In the lab, LiFeO2 (cubic, Fm-3m) shows a formation enthalpy of -769 kJ/mol, or -1.993 eV/atom (298 K). rhombohedral LiFeO2 [#160] was studied in r²SCAN+rVV10 (remark: not the ground state; doubtful: it includes the strain energy of another functional's geometry), where its ΔH_f equals -1.9 eV atom⁻¹. Within PBEsol, Pd2Ni2GeSi3 [Pm] is found to have a ΔH_f of -0.5 eV atom⁻¹. monoclinic ordered PtSi0.25Ge0.75 [#6] was studied in PBE, where its ΔH_f equals -0.5 eV atom⁻¹. rhombohedral MgCdZn3Se5 [#160] was studied in RPBE (remark: doubtful: it includes the strain energy of another functional's geometry), where its ΔH_f equals -0.7 eV atom⁻¹. Experimentally, NbN (phase not stated) has a formation enthalpy of -235.1 kJ/mol (298 K). WC-type NbN [P-6m2] was studied in PET-MAD-S 1.6 (machine-learned potential), where its ΔH_f equals -1.4 eV atom⁻¹. Within PBE, trigonal IrNi3Cu2Al4 [#156] is found to have a ΔH_f of -0.4 eV atom⁻¹. Within MACE-MPA-0 (machine-learned potential), rhombohedral Nb3MoS8 [#160] (remark: doubtful: it includes the strain energy of another functional's geometry) is found to have a ΔH_f of -1.0 eV atom⁻¹. tetragonal BaPd2P2 [#139] (initial space group I4/mmm) was studied in r2SCAN, where its ΔH_f equals -0.8 eV atom⁻¹. Within r2SCAN, orthorhombic KScTi2O6 [#25] (remark: doubtful: it includes the strain energy of another functional's geometry) is found to have a ΔH_f of -3.2 eV atom⁻¹. tetragonal YGe2TaO8 [#119] was studied in r²SCAN+rVV10 (remark: doubtful: it includes the strain energy of another functional's geometry), where its ΔH_f equals -2.7 eV atom⁻¹. Experiment gives BaZrO3 (Pm-3m) a formation enthalpy of -1779 kJ/mol (cubic perovskite, powder, 298.15 K, bomb calorimetry). cubic BaZrO3 [#221] (initial space group R3m) was studied in PBEsol, where its ΔH_f equals -3.4 eV atom⁻¹. Within PBEsol, tetragonal NbCoNiSi2 [#119] is found to have a ΔH_f of -0.6 eV atom⁻¹. orthorhombic TiSnSi2O8 [#47] was studied in PBE, where its ΔH_f equals -2.2 eV atom⁻¹. tetragonal K2OsCl5Br [#107] was studied in SevenNet-l3i5 (machine-learned potential), where its ΔH_f equals -1.2 eV atom⁻¹. rhombohedral SnSi4CGe4 [#160] was studied in r²SCAN+rVV10 (remark: doubtful: it includes the strain energy of another functional's geometry), where its ΔH_f equals 0.3 eV atom⁻¹. Li4Mg2PbSn [R-3m] was studied in PBE, where its ΔH_f equals -0.3 eV atom⁻¹. trigonal ordered GaSb0.25As0.75 [#156] was studied in RPBE+D3, where its ΔH_f equals -0.3 eV atom⁻¹. monoclinic PdPtGeSi [#6] was studied in PET-OMat-S (machine-learned potential), where its ΔH_f equals -0.5 eV atom⁻¹. Experiment gives Ni2Ge (Pnma) a formation enthalpy of -110.1 kJ/mol. Within PW91, hexagonal Ni2Ge [#194] (remark: doubtful: it includes the strain energy of another functional's geometry) is found to have a ΔH_f of -0.2 eV atom⁻¹. tetragonal Ti4AlSi3 [#139] was studied in r2SCAN, where its ΔH_f equals -0.5 eV atom⁻¹. cubic Cs4SnS4 [#215] was studied in PBE, where its ΔH_f equals -1.0 eV atom⁻¹. InGa2N3 [P3m1] was studied in PBEsol, where its ΔH_f equals -0.3 eV atom⁻¹. tetragonal Sr2CaRu3O9 [#123] was studied in r2SCAN, where its ΔH_f equals -2.0 eV atom⁻¹. Within MACE-MPA-0 (machine-learned potential), orthorhombic ordered Si1.5Ge0.5Pb [#22] is found to have a ΔH_f of 0.4 eV atom⁻¹.